Calculated properties

* Au1 Ba2 S3 (space group C2/m, monoclinic), Bi$_{\mathrm{Au}}$, substitution level 1/5: SCAN+rVV10 (remark: doubtful: it includes the strain energy of another functional's geometry) substitution energy E$_{sub}$ 0.6 eV
* (101)-oriented C1 Co4 Ga2 Mn2 surface (space group I4/mmm, tetragonal), 4.2-Å-thick slab: r²SCAN calculated E$_{gap}$ 0.0 eV
* F2 O1 Pb2 (space group P4$_2$/nmc, tetragonal): r²SCAN atomic volume 19 Å³/atom [measured: volume 19.02 Å³/atom (diffraction)]
* Ta2WAl (space group P4/mmm), (110) surface, 9.4 Å film: HSE calculated E$_{gap}$ 0.0 eV